KGaTe2 in I-42d / HSE06+D3 / volume: 33.3 Å³ per atom
TbRh3Sn2 in P-3m1 / DFT (r2SCAN) / volume: 18.1 Å³ per atom
Bi3SbTe6 in R3m / r2SCAN+rVV10 / volume: 34.5 Å³ per atom
ordered Mg0.25Zn0.75Se in I-42m / r2SCANh / volume: 23.6 Å³ per atom
kesterite Cu2HgSnSe4 / r2SCAN+rVV10 / volume: 24.3 Å³ per atom [experiment: Cu2HgSnSe4 (I-42m): volume = 24.25 Å³/atom (diffraction)]
Ta6Mo in C2/m / r2SCAN+rVV10 / volume: 17.5 Å³ per atom
BaTeS3 in Pnma / DFT (r2SCAN) / volume: 29.1 Å³ per atom
K3NaSn3Se8 in P4/nbm / r2SCAN+rVV10 / volume: 30.0 Å³ per atom
VS3 in P21/m / r2SCAN+D4 / volume: 17.9 Å³ per atom
BiInO3 in Pna21 / DFT (r2SCAN) / volume: 14.2 Å³ per atom [experiment: volume = 13.99 Å³/atom (diffraction)]
Ta4Nb3 in R-3m / DFT (r2SCAN) / volume: 18.0 Å³ per atom
LuAsSe in Pnma / DFT (r2SCAN) / volume: 21.2 Å³ per atom
Li24CoNb7O32 in Cm / DFT (r2SCAN) / volume: 9.2 Å³ per atom
MgAg3Al in P21/c / DFT (r2SCAN) / volume: 17.0 Å³ per atom
Sn2GeF8 in C2/m / r2SCAN+rVV10 / volume: 15.6 Å³ per atom
NiAu2GeO4 in P2/m / r2SCAN+U / volume: 11.9 Å³ per atom